Formula	Symmetry	System	Functional	Remark	Result	measured
OV	P4/nmm, tetragonal	-	PBEsol	-	V/N 9 A^3/atom	OV (Fm-3m): volume 8.57 Å³/atom (diffraction)
Al6AsN5	P31m, trigonal	-	SevenNet-0+D3(BJ) (machine-learned potential)	-	minimum optical phonon frequency ω_min at the Γ point (imaginary modes negative) 149.7 cm^-1	-
Ir2RhAg	Pmm2	-	r2SCAN	-	N(E) within ~0.2 eV of EF 0.994 states/eV per atom; mean Fermi speed 3.636 10⁵ m/s; intraband plasma frequency ωp (isotropic average) 5.676 eV; direction-averaged ρλ 7.364 10⁻¹⁶ Ω m²	-
Ga3InN4	Pmm2, orthorhombic	external pressure of 16 GPa	r2SCAN	-	unit-cell parameter a 3.178 Å; cell parameter along the b axis 6.408 Å; unit cell dimension c 4.510 Å; D_calc 6.870 g/cm³; average nearest-neighbor distance 1.927 Å; minimum distance from Ga to its nearest neighbors 1.898 Å	-
GaNbPt6	P4/mmm, tetragonal	-	PBEsol	-	formation energy from the elements -0.6 eV per atom	-
Au2HfZr3	P4mm, tetragonal	-	r2SCAN	-	N(E) within ~0.2 eV of EF 0.403 states/eV per atom	-
Al2BrClTe2	Cm, monoclinic	-	HSE06+D3	without LO-TO splitting	ω_max(Γ) 530 cm^-1	-
Ba2LaTaO6	C2/m	-	vdW-DF-cx	doubtful: it includes the strain energy of another functional's geometry	formation energy from the elements -3.5 eV per atom	-
Ti2C	R-3m	-	rMS-RPBEl	doubtful: it includes the strain energy of another functional's geometry	formation energy from the elements -0.7 eV per atom	-
BeZn3Te4	P3m1	-	HSE06	-	calculated electronic band gap 2.5 eV	-
N2Nb2TiZr	Pm, monoclinic	-	r2SCAN	-	mean bond length between the Nb site and its 3 nearest neighbours 2.183 Å	-
LuFe2Si2	I4/mmm	-	WC	-	V/N 14 A^3/atom	-